First-principles data

Crystal & Space group & Functional & Result & observed \\
\hline
GaSbO4 & I4_1md & HSE06 & calculated band-gap energy 2.9 eV & - \\
LaSbSe & I4/mmm & PBEsol & magnetization M 0.0 μB/atom & - \\
Ba2YPaO6 & Fm-3m & HSE06 & calculated smallest direct gap 5.56 eV & - \\
CsKSnClF3 & Pnma & r²SCAN+rVV10 & magnetization M 0.0 μB/atom & - \\
CuNb2Se4 & P3m1 & r²SCAN & ω_log (r2SCAN) 10.0 meV; clean-limit London penetration depth (r2SCAN) 127 nm; clean-limit coherence length (r2SCAN) 24 nm; r2SCAN superconducting gap anisotropy on the Fermi surface 162 %; r2SCAN-calculated λ × mean-squared phonon energy 222 meV² & - \\
Cd(SCN)2 & C2/m & r²SCAN & calculated band-gap energy 2.6 eV & - \\
Hg2SbF6 & C2/m & r²SCAN+D4 & V/N 18 Å3/atom & - \\
Cs2PbGeBr6 & Fm-3m & r²SCAN+rVV10 & formation enthalpy -1.3 eV per atom & - \\
Tl2CdSe2 & Ibam & r²SCAN+rVV10 & V/N 30 Å3/atom & - \\
K2MgBr2Cl2 & I4/mmm & r²SCAN+rVV10 & magnetization M 0.0 μB/atom & - \\
K2TeSe2 & Imm2 & r²SCAN, of the electrons alone & index of refraction (n) 2.545; optical anisotropy Δn 1.275 & - \\
CaHCl & P6_3/mmc & r²SCAN+rVV10 & ρ 2.53 g/cm^3; decomposition energy ΔEd (compound minus competing phases) 75 meV atom⁻¹; cohesive energy (E_coh) 3.69 eV per atom & CaHCl (PbClF type, P4/nmm): density = 2.45 g/cm³ (298 K) \\
Cs2MgMnBr6 & Fm-3m & r²SCAN+rVV10 & formation enthalpy -1.7 eV per atom & - \\
LiCu2Ge & Fm-3m & r²SCAN & ρ(300 K) 7 μΩ·cm & - \\
alpha-MnAs & P6_3/mmc & r²SCAN & largest atom-resolved magnetic moment 3.73 μ_B; Js 1.23 T; abs(P(EF)) 7 %; ferromagnetic stabilization energy relative to the lowest competing magnetic order 75 meV per magnetic atom & ordered moment = 3.3 μB (for Mn, 4 K, neutron diffraction), saturation magnetisation = 0.842 T (298 K) \\
BaWO2F4 & Cm & r²SCAN & formation enthalpy -3.2 eV per atom & - \\
Tc2Ir7C & P3m1 & r²SCAN & calculated band-gap energy 0.0 eV & - \\
AlGe3Si6 & Imm2 & r²SCAN & formation enthalpy 0.0 eV per atom & - \\
BaGe(BO3)2 & R-3 & HSE06 & calculated band-gap energy 6.2 eV & - \\
Mg(ClO2)2 & P-1 & HSE06 & calculated band-gap energy 3.5 eV & - \\
Ba3WO3N2 & I4cm & r²SCAN+rVV10 & V/N 18 Å3/atom & - \\
ThHfO4 & C2/c & r²SCAN & magnetization M 0.0 μB/atom & - \\
TlI & Fm-3m & Pollmann-Büttner model on r²SCAN+rVV10, with the ions' screening & direct exciton binding energy including phonon screening 0.0314 eV; direct exciton radius aX (lattice polarisation included) 20.1 Å & - \\
Na2Li3Hg2Bi5 & I4mm & r²SCAN+rVV10 & planar-surface αs 24 %; plasmonic FOM (−Re ε/Im ε) at 633 nm 2.20; optical reflectance for 633 nm light 67 %; visible light transmittance of a film 10 nm thick 52 %; reflectance difference between polarizations at 633 nm 65 points & - \\